Computed values

Ag1 Mg1 Zr1 (space group P6$_{3}$/mmc) by LAK → atomic volume 21 Å3/atom
chalcopyrite silver aluminum diselenide by DFT-PBEsol → atomic volume 24 Å3/atom [measured: volume = 23.83 Å³/atom (diffraction)]
H3 Nb2 Se6 Ta1 (space group Cm) by HSE06+D3 → atomic volume 17 Å3/atom
BaCa2MgO (space group P4/mmm) by MACE-MPA-0 (machine-learned potential) → atomic volume 28 Å3/atom
Mo2 Ta3 (space group R-3m) by EAM (force field) → atomic volume 17 Å3/atom
CdBe3Se3Te (space group R3m) by SevenNet-l3i5 (machine-learned potential) → atomic volume 22 Å3/atom
Ir3 Si1 (space group I4/mcm) by DFT-HSE06 → atomic volume 14 Å3/atom
ordered Mg$_{0.75}$Zn$_{0.25}$O (space group C2/m), (010) plane strained biaxially by +0.8% by rigid-ion Morse (force field) → atomic volume 10 Å3/atom
Ca2 Hf1 P3 Sb1 Zr1 (space group Pm) by HSE03+SOC → atomic volume 23 Å3/atom
MnFe3 (space group Pm-3m) by OFR2 → atomic volume 12 Å3/atom
Fr1 In1 Te2 (space group P6$_{3}$/mmc) by DFT-HSE06 → atomic volume 38 Å3/atom
Ga5 In1 Sb6 (space group P3m1) by revPBE0 → atomic volume 30 Å3/atom
potassium bisulfide (space group P2$_{1}$/m) by HSE12 → atomic volume 24 Å3/atom
ordered Hg$_{0.5}$Zn$_{0.5}$Te (space group P-4m2), (001) plane strained biaxially by -1.5% by PET-OMat-S (machine-learned potential) → atomic volume 33 Å3/atom
O1 S1 Se2 Si2 (space group C2) by DFT-PBEsol → atomic volume 22 Å3/atom
La6As2SbBiP2 (space group C2/m) by DFT-PBEsol → atomic volume 30 Å3/atom
Ge6 Nb1 Ti2 (space group C222) by AM05 → atomic volume 16 Å3/atom
CuAu-ordered GaAs$_{0.5}$P$_{0.5}$ (space group P-4m2), 1/1 SL by PET-OMat-S (machine-learned potential) → atomic volume 22 Å3/atom
Se1 Te2 (space group R3m), (0001) plane strained biaxially by -2.4% by rev-vdW-DF2 → atomic volume 30 Å3/atom
As1 Ga3 P2 (space group C222) by GFN1-xTB (tight binding) → atomic volume 23 Å3/atom
ordered PbS$_{0.2}$Se$_{0.8}$ (space group I4/mmm) by DFT-r2SCAN → atomic volume 29 Å3/atom
Pt1 Ti2 V2 (space group I4/mmm) by GAM → atomic volume 15 Å3/atom
Ag6 N2 O6 S1 Se1 (space group R3) by r2SCAN+rVV10 → atomic volume 14 Å3/atom
scandium(III) telluride (space group R-3c) by DFT-HSE06 → atomic volume 30 Å3/atom [measured: Sc2Te3 (Fddd): volume = 29.41 Å³/atom (298 K, diffraction)]
ordered In$_{0.4}$Al$_{0.6}$As (space group I-4m2) by DFT-PBEsol → atomic volume 25 Å3/atom
P1 Pd1 Y1 (space group P6$_{3}$/mmc), (0001) plane strained biaxially by +3% by OFR2 → atomic volume 19 Å3/atom
thallium oxychloride (space group Pmmn) by r2SCAN+D4 → atomic volume 21 Å3/atom
ordered Hf$_{1.5}$Ti$_{0.5}$Rh (space group P4/mmm) by vdW-DF2 → atomic volume 19 Å3/atom
VNbP2 (space group P-3m1) by r2SCAN-L → atomic volume 15 Å3/atom
B3 Ga1 Ta3 (space group Imm2) by PET-OMAD-S (machine-learned potential) (remark: doubtful: it relaxed to a cell whose proportions differ from the given one's by over 8%) → atomic volume 12 Å3/atom
K2PtCl6-type Rb$_{2}$WCl$_{6}$ by DFT-r2SCAN → atomic volume 27 Å3/atom [measured: volume = 27.42 Å³/atom (293 K, diffraction)]
L12 ZrRh$_{3}$ by r2SCAN+rVV10 → atomic volume 15 Å3/atom [measured: volume = 15.14 Å³/atom (diffraction)]